Formula & Symmetry & System & Functional & Calculated bandgap energy [eV] & experiment \\
\hline
triclinic C₈H₆BrN & P-1 & - & GLLB-SC & 5.24 & - \\
P8S9 & R-3m & - & HSE06+D3(BJ) & 0.69 & - \\
B-vanadium pentoxide & C2/c & - & PBEsol & 1.30 & V2O5 (orthorhombic layered (Pmmn)): optical gap = 2.38 eV (optical reflectance) \\
CH6BF4N3 & R3m & at 3 GPa & HSE06+D3 & 7.36 & CH6BF4N3 (R3m) at ambient pressure: optical gap = 6.42 eV (UV transmission cut-off edge) \\